DFT results

crystal & space group & case & theory & remark & result & expt. \\
\hline
YScIn2N4 & I4/mmm & at 4 GPa & GGA-PBEsol & - & lowest optical phonon at the zone centre (negative if imaginary) 93.84 cm⁻¹ & - \\
intermetallic TaAl$_{4}$ & R$\bar{3}$m & - & GGA-PBEsol & - & density of states within about 0.2 eV of the Fermi level 0.493 states/eV per atom; Drude plasma energy (mean over directions) 6.478 eV; Drude plasma energy (in the basal plane) 7.351 eV; Drude plasma energy (along c) 4.219 eV; resistivity times mean free path, ρλ (mean over directions) 9.324 10⁻¹⁶ Ω m²; resistivity times mean free path, ρλ (in the basal plane) 7.566 10⁻¹⁶ Ω m² & - \\
BaSrTi$_{2}$O$_{6}$ (barium strontium titanium oxide) & Fm$\bar{3}$m & - & r2SCAN+D3(BJ)-ATM & - & calculated band gap 2.23 eV & Ba0.5Sr0.5TiO3 (alloy, Pm-3m): optical gap = 3.2 eV (film, spin-coated at 8000 rpm on Si, annealed at 850 C, Tauc plot from reflectance) \\
SrIBr & Pnma & - & r²SCAN & - & static dielectric constant 11.0 & - \\
Sr2YScPt4Zn2 & C222 & - & MS0 & - & formation energy -0.85 eV per atom & - \\
SnGe12Si3 & P3m1 & -3% biaxial strain in the (0001) plane & r²SCAN & - & energy relative to the unstrained cell 23.75 meV/atom; mean in-plane stress, positive in tension -5.945 GPa & - \\
intermetallic Ir$_{5}$Ni & P4/mmm & (110) biaxial strain, ε = -1% & r²SCAN & - & calculated band gap 0.00 eV & - \\
In4TeSe2S & Cm & -4.5% biaxial strain in the (100) plane & r2SCAN+D3(BJ) & - & volume 28.7 Å³ per atom & - \\
Sr2PdCu & R3m & -2% biaxial strain in the (11-20) plane & CHGNet 0.3.0 (machine-learned potential) & - & energy relative to the unstrained cell 2.268 meV/atom; mean in-plane stress, positive in tension -0.578 GPa & - \\
Ta2Mo3C2N3 & P-6m2 & - & MACE-MPA-0 (machine-learned potential) & without LO-TO splitting & highest zone-center phonon frequency 601 cm⁻¹ & - \\
CaSr4 & R-3m & - & GGA-PBEsol & - & resistivity times mean free path, ρλ (in the basal plane) 36.54 10⁻¹⁶ Ω m²; resistivity times mean free path, ρλ (along c) 29.29 10⁻¹⁶ Ω m²; Poisson's ratio (Hill average) 0.279; longitudinal speed of sound in a polycrystal 2.919 km/s; transverse speed of sound in a polycrystal 1.617 km/s; elastic Debye temperature 146.9 K & - \\
Co$_{3}$NiSi$_{8}$ (cobalt nickel silicide) & Pm$\bar{3}$m & (110) biaxial strain, ε = +3% & r²SCAN & - & electron-phonon coupling constant λ 0.357; electrons' mean free path at 300 K 12.21 nm & - \\
anti-CdI2-type CTa$_{2}$ & - & (11$\bar{2}$0) biaxial strain, ε = +1.6% & GGA-PBEsol & - & volume 13.9 Å³ per atom & unstrained CTa2 (P-3m1): volume = 13.77 Å³/atom (293 K, diffraction) \\
AsBe$_{2}$Li$_{2}$P & P$\bar{6}$m2 & - & N12 & - & formation energy -0.36 eV per atom & - \\
Cd$_{4}$ZnTe$_{5}$ (cadmium zinc telluride) & I$\bar{4}$m2 & - & MS2 & doubtful: it includes the strain energy of another functional's geometry & formation energy -0.39 eV per atom & - \\
C$_{2}$Cr$_{2}$NNb & Amm2 & - & r²SCAN & - & bulk modulus 333 GPa & - \\
Sc3BC3 & P4/mmm & - & GGA-PBEsol & - & lattice constant a 3.300 Å; lattice constant c 7.688 Å; density 3.604 g/cm³; mean distance to the nearest neighbour 1.891 Å & - \\
intermetallic InHf$_{2}$Ti & P4/mmm & - & GGA-PBEsol & - & formation energy -0.12 eV per atom & - \\
HfZrSnSe6 & R3 & - & BEEF-vdW & - & calculated band gap 0.18 eV & - \\
In2GaAl2N5 & R3m & -1% uniaxial strain along [1-100] & GGA-PBEsol & doubtful & static dielectric constant 11.1 & - \\
InAlN$_{2}$ (indium aluminum nitride) & R3m & (10$\bar{1}$0) biaxial strain, ε = +0.8% & HSE & - & calculated smallest direct gap 1.839 eV & Al0.5In0.5N (alloy, wurtzite, P63mc): optical gap = 2.56 eV (film, sputtered on sapphire, degenerate n-type 10^20-10^21 cm-3, Burstein-Moss shifted) \\
intermetallic NbTiMn$_{4}$ & F$\bar{4}$3m & with the lattice vectors of HfTiMn$_{4}$ & PET-OMat-S (machine-learned potential) & without LO-TO splitting & highest zone-center phonon frequency 320 cm⁻¹ & - \\
CdZnSe$_{2}$ (cadmium zinc selenide) & P$\bar{4}$m2 & (001) biaxial strain, ε = +2% & GGA-PBEsol & - & volume 25.4 Å³ per atom & - \\
MgZnO2 & R3m & +3.6% biaxial strain in the (10-10) plane, other dimensions held & G0W0+BSE & - & refractive index at 589 nm with excitons 2.025 & - \\
intermetallic Y$_{2}$Ir$_{2}$Cu & Immm & -4.5% [010] uniaxial strain & HSE & - & calculated band gap 0.00 eV & - \\
AgLuSeTe & R$\bar{3}$m & - & PBE0+SOC & - & calculated band gap 2.36 eV & - \\
LaSSeTl & P$\bar{6}$m2 & - & SevenNet-l3i5 (machine-learned potential) & - & volume 31.1 Å³ per atom & - \\
Cd$_{2}$Li$_{2}$Na$_{2}$SSe$_{3}$ & C2 & - & GGA-PBEsol & - & lowest optical phonon at the zone centre (negative if imaginary) -32.36 cm⁻¹ & - \\
BaNiO₂ & Cmcm & strained +3.6% in shear between [001] and [010] & HSE & - & mean distance to the nearest neighbour 2.075 Å; shortest distance from Ni to its first shell of neighbours 1.874 Å; longest distance from Ni to its first shell of neighbours 1.874 Å & - \\
intermetallic Au$_{2}$Ag$_{3}$In & P$\bar{6}$m2 & - & r2SCAN+SOC & - & density of states within about 0.2 eV of the Fermi level 0.232 states/eV per atom & - \\
TiCu$_{2}$Sb (titanium copper antimonide) & P4/mmm & - & GGA-PBEsol & - & elastic Debye temperature 378.6 K & - \\
TaRh & P21/m & - & GGA-PBEsol & - & resistivity at 300 K 20.2 μΩ cm & - \\